## CaSnO2 [R3m]
PW91 results
calculated band gap: 1.84 eV

## Hf₄Se₃S₅, ultrathin sheet, strained -1.2% along both in-plane axes
PBEsol results
calculated band gap: 0.44 eV

## orthorhombic BaSi₆N₈ [Imm2]
PBE results
calculated band gap: 3.32 eV

## trigonal La₃FeAl₂O₉ [P3̄m1]
PBE results
remark: doubtful
calculated band gap: 0.61 eV

## trigonal InGaN₂ [P3m1]
HSEsol results
calculated band gap: 1.28 eV
expt.: In0.5Ga0.5N (alloy, wurtzite, P63mc): band gap 1.75 eV (film, 295 K, optical absorption)

## delta′-niobium nitride, +0.8% axial strain in the [11̄00] direction
r2SCAN results
calculated band gap: 0.00 eV
expt.: unstrained NbN (Fm-3m): band gap 0 eV (a metal, no gap)

## 8H-silicon carbide, -1.5% axial strain in the [0001] direction
GFN1-xTB (tight binding) results
calculated band gap: 2.12 eV
expt.: unstrained SiC (8H, P63mc): band gap 2.86 eV (indirect, exciton gap)

## Ti4S2Se3Te3 [P3m1], on the lattice of Mo4S2Se3Te3
rVV10 results
calculated band gap: 0.00 eV

## orthorhombic Ti₄CN₃ [Cmmm], under biaxial strain of -2% in the (001) plane
LDA results
calculated band gap: 0.00 eV

## PbZn2Se3 [Immm], on the lattice of HgZn2Se3
LDA results
calculated band gap: 0.00 eV

## orthorhombic In₃Al₂As₅ [Imm2], lattice fixed to that of In₃Al₂P₅
PBEsol results
calculated band gap: 1.01 eV

## orthorhombic YAl₂N₃ [Immm]
PBEsol results
calculated band gap: 1.26 eV

## monoclinic Sn₂ZnO₃ [C2/m]
PBEsol results
calculated band gap: 1.28 eV

## rhombohedral InSc₄N₅ [R3̄m]
HSE06 results
calculated band gap: 1.52 eV

## zinc-blende GaN [F-43m]
HSE06 results
calculated band gap: 2.85 eV
expt.: band gap 3.3 eV (cubic)

## orthorhombic Mg₂Zn₃O₅ [Imm2], under biaxial strain of +3% in the (010) plane
HSE06@PBE results
calculated band gap: 3.11 eV
expt.: Zn0.6Mg0.4O (alloy, wurtzite, P63mc): optical gap 4.35 eV (film, 298 K, direct-gap plot, excitonic edge, barrier layer, optical transmittance)

## triclinic YLaSiGeO₇ [P1]
r2SCAN results
calculated band gap: 5.02 eV

## orthorhombic Sb₂Se₃ (antimony selenide) [Pnma], -4.5% axial strain in the [001] direction
HSE06@PBE results
calculated band gap: 0.99 eV
expt.: unstrained Sb2Se3 (Pnma): band gap 1.15 eV

## chalcopyrite copper aluminum diselenide [I4̄2d]
HSE06 results
calculated band gap: 2.26 eV
expt.: band gap 2.67 eV (chalcopyrite, 298 K)

## hcp iridium, under biaxial strain of -3% in the (112̄0) plane
PBE results
calculated band gap: 0.00 eV
expt.: unstrained Ir (fcc, Fm-3m): band gap 0 eV (a metal, no gap)

## hexagonal Mg₅In [P6̄2m], ε = +1.5% along [0001], all other strain components zero
SCAN results
calculated band gap: 0.00 eV

## rhombohedral Ca₆CoNiTi₂O₁₂ [R32]
PBE results
calculated band gap: 0.00 eV

## NaCl-type lithium iodide, at 1 GPa
B3LYP results
calculated band gap: 5.87 eV
expt.: LiI (rock salt, Fm-3m) at ambient pressure: band gap 6.1 eV (mostly low-temperature values)

## monoclinic HfTi₃O₈ [C2/m]
GW (G0W0 from PBE) results
calculated band gap: 3.34 eV